Within GGA-PBEsol, HfPtS2Te2 (Pm) is found to have an electronic DOS in a window of about ±0.2 eV centered on the Fermi energy of 0.185 states/eV per atom.
Within GGA-PBE, the (11-20) YAuGe surface (P63mc) (6.7 Å film) is found to have an electronic DOS in a window of about ±0.2 eV centered on the Fermi energy of 0.634 states/eV per atom.
fcc Co was studied in PW91, where its electronic DOS in a window of about ±0.2 eV centered on the Fermi energy equals 1.115 states/eV per atom, its average electron speed at the Fermi level equals 3.855 10⁵ m/s, its spin polarization ratio near the Fermi energy equals -73.75 % and its largest local magnetic moment (spin contribution) equals 1.626 μB. In experiments on Co (cubic close-packed (fcc), nanocrystalline, Fm-3m), the ordered moment is 1.8 μB (film, 21.6 nm, for Co, 300 K, SQUID magnetometry).
the (110) HfZrC2 surface (P4/mmm) (7.0 Å film) was studied in PW91, where its electronic DOS in a window of about ±0.2 eV centered on the Fermi energy equals 0.176 states/eV per atom.
Within GGA-PBEsol, the (100) TaV surface (Cmmm) (6.4 Å film) is found to have an electronic DOS in a window of about ±0.2 eV centered on the Fermi energy of 1.609 states/eV per atom.
Within RPBE, a (100) film of PtZnAl4 (about 9 Å thick, with Tl for the outermost Al) is found to have an electronic DOS in a window of about ±0.2 eV centered on the Fermi energy of 0.455 states/eV per atom.
the (100) TiAl3-type VPd3 surface (7.6 Å film) was studied in GGA-PBEsol, where its electronic DOS in a window of about ±0.2 eV centered on the Fermi energy equals 1.008 states/eV per atom, its spin polarization ratio near the Fermi energy equals 41.79 % and its largest local magnetic moment (spin contribution) equals 1.223 μB.
Within GGA-PBEsol, the (010) HfZr5N6 surface (C2/m) (14.5 Å film) is found to have an electronic DOS in a window of about ±0.2 eV centered on the Fermi energy of 0.361 states/eV per atom.
the (10-10) Zr3CN2 surface (P-3m1) (8.5 Å film) was studied in LDA, where its electronic DOS in a window of about ±0.2 eV centered on the Fermi energy equals 0.336 states/eV per atom.
Within LDA, the (0001) Ti3Ag surface (P63/mmc) (4.8 Å film) is found to have an electronic DOS in a window of about ±0.2 eV centered on the Fermi energy of 1.842 states/eV per atom.
Within GGA-PBE, 4H-Ag (P63/mmc) is found to have an electronic DOS in a window of about ±0.2 eV centered on the Fermi energy of 0.268 states/eV per atom and an average electron speed at the Fermi level of 13.72 10⁵ m/s.
Within r²SCAN, the (010) surface of FeSb2 (Pnnm) (16.1 Å film) (remark: doubtful) is found to have an electronic DOS in a window of about ±0.2 eV centered on the Fermi energy of 0.313 states/eV per atom.
Within GGA-PBEsol, ZrSnS2Se2 (P2/m) (remark: doubtful) is found to have an electronic DOS in a window of about ±0.2 eV centered on the Fermi energy of 0.179 states/eV per atom.
the (11-20) NaMoSO surface (R3m) (4.6 Å film) was studied in GGA-PBEsol (remark: doubtful: the cells may differ in a second way, such as a distortion that only some of them made, so their differences needn't come from the stated change), where its electronic DOS in a window of about ±0.2 eV centered on the Fermi energy equals 0.468 states/eV per atom.
A (11-20) film of CoPt (about 8 Å thick ({110} on the underlying cubic axes)) was studied in optB88-vdW, where its electronic DOS in a window of about ±0.2 eV centered on the Fermi energy equals 1.260 states/eV per atom, its spin polarization ratio near the Fermi energy equals -64.76 % and its largest local magnetic moment (spin contribution) equals 2.007 μB.
the (11-20) PtAgCu3 surface (R3m) (6.8 Å film) was studied in AM05 (remark: doubtful), where its electronic DOS in a window of about ±0.2 eV centered on the Fermi energy equals 0.471 states/eV per atom.
Within rev-vdW-DF2, FeB-type HfSi is found to have an electronic DOS in a window of about ±0.2 eV centered on the Fermi energy of 0.201 states/eV per atom.
Within r²SCAN, the (11-20) surface of LiCuPb (P63/mmc) (4.7 Å film) is found to have an electronic DOS in a window of about ±0.2 eV centered on the Fermi energy of 0.516 states/eV per atom.
the (010) RhPbBi surface (Ima2) (13.4 Å film) was studied in GGA-PBEsol, where its electronic DOS in a window of about ±0.2 eV centered on the Fermi energy equals 0.566 states/eV per atom.
RhCuAl4 (I422) was studied in GGA-PBE (remark: doubtful), where its electronic DOS in a window of about ±0.2 eV centered on the Fermi energy equals 0.386 states/eV per atom.
the (010) Zr3WRu2Si3 surface (Amm2) (11.9 Å film) was studied in BLYP, where its electronic DOS in a window of about ±0.2 eV centered on the Fermi energy equals 0.642 states/eV per atom.
Within vdW-DF, an atomically thin sheet of NbS2 (P-3m1) (1 layer) is found to have an electronic DOS in a window of about ±0.2 eV centered on the Fermi energy of 0.690 states/eV per atom.
A (010) surface slab of HfWO4 (about 10 Å thick ({110} on the underlying tetragonal axes), with S for the outermost O) was studied in WC, where its electronic DOS in a window of about ±0.2 eV centered on the Fermi energy equals 0.590 states/eV per atom.
Within optB86b-vdW, the (11-20) CdSnTe2 surface (R-3m) (6.7 Å film) is found to have an electronic DOS in a window of about ±0.2 eV centered on the Fermi energy of 0.343 states/eV per atom.
the (100) Ru2NiSi6 surface (Immm) (5.8 Å film) was studied in r²SCAN, where its electronic DOS in a window of about ±0.2 eV centered on the Fermi energy equals 0.401 states/eV per atom.
AuAlGa (F-43m) was studied in PBEsol+D3(BJ), where its electronic DOS in a window of about ±0.2 eV centered on the Fermi energy equals 0.290 states/eV per atom and its average electron speed at the Fermi level equals 11.59 10⁵ m/s.
Within r²SCAN, the (110) Li3In surface (Fm-3m) (7.0 Å film) (remark: doubtful) is found to have an electronic DOS in a window of about ±0.2 eV centered on the Fermi energy of 0.396 states/eV per atom.
the (0001) TaSi surface (P63/mmc) (9.8 Å film) was studied in LDA (remark: doubtful), where its electronic DOS in a window of about ±0.2 eV centered on the Fermi energy equals 0.444 states/eV per atom.
the (110) Hf3TiC2N2 surface (P4mm) (6.8 Å film) was studied in vdW-DF-C09, where its electronic DOS in a window of about ±0.2 eV centered on the Fermi energy equals 0.260 states/eV per atom.
An atomically thin sheet of TiBr3 (R-3) (2 layers) was studied in PBE+D3(BJ), where its electronic DOS in a window of about ±0.2 eV centered on the Fermi energy equals 0.733 states/eV per atom, its spin polarization ratio near the Fermi energy equals 99.99 % and its largest local magnetic moment (spin contribution) equals 0.811 μB.
TiCrN2 (P4/mmm) was studied in GGA-PBEsol, where its electronic DOS in a window of about ±0.2 eV centered on the Fermi energy equals 0.407 states/eV per atom, its average electron speed at the Fermi level equals 4.840 10⁵ m/s, its spin polarization ratio near the Fermi energy equals 6.46 % and its largest local magnetic moment (spin contribution) equals 2.018 μB.
Within r²SCAN, the (001) B20 NiSi surface (P213) (6.7 Å film) is found to have an electronic DOS in a window of about ±0.2 eV centered on the Fermi energy of 0.358 states/eV per atom.